Computed values

With DFT (PBEsol), we obtain for trigonal HgBe3S2Te2 in P3m1, #156 a mean electron mass of 0.23 m_e.
Calculations on trigonal In2AlAs2Sb in P3m1, #156 with PET-MAD-S 1.6 (machine-learned potential) yield a volume of 28.5 Å³/atom.
With DFT (PBE), we obtain for cubic VSi3 in Pm-3n, #223 a net moment of 0.32 μB/atom.
Calculations on orthorhombic Al4PAs3 in Amm2, #38 ((001) biaxial strain, ε = +1.5%) with DFT (PBE) yield a longest distance from Al to its first shell of neighbours of 2.499 Å and a strain normal to the (001) plane of -1.450 %.
With DFT (PBEsol), we obtain for orthorhombic Sr2Pb2O3S in Fmm2, #42 a hole mass (harmonic mean over directions) of 0.249 m_e.
Calculations on orthorhombic MgPbZr2S6 in Pmm2, #25 with HSE06@PBE yield a theoretical smallest direct gap of 2.847 eV.
Calculations on Tl3SbTe3 in R3m with rSCAN yield a hole mass (harmonic mean over directions) of 0.674 m_e.
In the lab, CuScO2 (R-3m) at ambient pressure shows a volume of 12.75 Å³/atom (diffraction). Calculations on 3R-CuScO2 (pressurized to 6 GPa) with rigid-ion Morse (force field) yield a volume of 15.6 Å³/atom.
Calculations on orthorhombic CSi3O8 in Fmm2, #42 with DFT-LDA yield a theoretical band gap of 6.57 eV.
Calculations on tetragonal CsAgF2 in P4/mmm, #123 with revPBE yield a theoretical smallest direct gap of 2.009 eV.
With rev-vdW-DF2, we obtain for a sheet of GeSb2Se4 (remark: doubtful: the gap is so narrow that the bands may be crossed or inverted) a theoretical band gap of 0.07 eV.
Calculations on orthorhombic NbTi2TaSi4 in Pmmm, #47 (pressurized to 16 GPa) with DFT (PBEsol) yield a volume of 13.7 Å³/atom.
Calculations on Al2TaNbO8 in Cm (-3% biaxial strain in the (001) plane) with DFT (r2SCAN) yield a theoretical band gap of 3.87 eV.
Experiment gives Zr3N4 (cubic Th3P4 type, I-43d) a band gap of 1.6 eV (direct; spectroscopy combined with theory, soft X-ray spectroscopy). Calculations on cubic Zr3N4 in I-43d, #220 with HSE06@PBE yield a theoretical smallest direct gap of 2.867 eV.
With DFT (r2SCAN), we obtain for orthorhombic HfWO5 in Pmc2_1, #26 (remark: doubtful) a hole mass (harmonic mean over directions) of 5.006 m_e.
Calculations on Si7Ge in P-43m with GW (G0W0@PBE) yield a theoretical band gap of 0.92 eV.
With CHGNet 0.3.0+D3(BJ) (machine-learned potential), we obtain for triclinic Zr3Se2S4 in P-1, #2 ((001) biaxial strain, ε = +1%) a volume of 23.5 Å³/atom.
With SCAN, we obtain for cubic Pb3HgVP4 in P-43m, #215 (remark: doubtful) a density of states within about 0.2 eV of the Fermi level of 0.432 states/eV per atom.
Calculations on rhombohedral Ga3Al2PAs4 in R3m, #160 (-2% axial strain in the [0001] direction) with MACE-MPA-0+D3(BJ) (machine-learned potential) yield an energy relative to the unstrained cell of 3.515 meV/atom and a uniaxial stress, positive in tension of -2.510 GPa.
With DFT (PBEsol), we obtain for rhombohedral In2CoNiBi2 in R3m, #160 (+0.75% axial strain in the [0001] direction) a density of states within about 0.2 eV of the Fermi level of 0.705 states/eV per atom, an energy relative to the unstrained cell of 0.151 meV/atom and a uniaxial stress, positive in tension of 0.312 GPa.
Calculations on a 2D sheet of WSTe with DFT (PBE) (remark: doubtful) yield an electron affinity of 4.44 eV.
With DFT (PBE), we obtain for monoclinic NbMo2CrN4 in P2/m, #10 a volume of 9.8 Å³/atom.
Calculations on a 2D sheet of WMoSe4 with DFT (PBEsol) yield a mean in-plane Young's modulus of the sheet of 119.6 N/m.
Calculations on NaInO2 in R-3m with SevenNet-0 (machine-learned potential) yield a volume of 15.7 Å³/atom.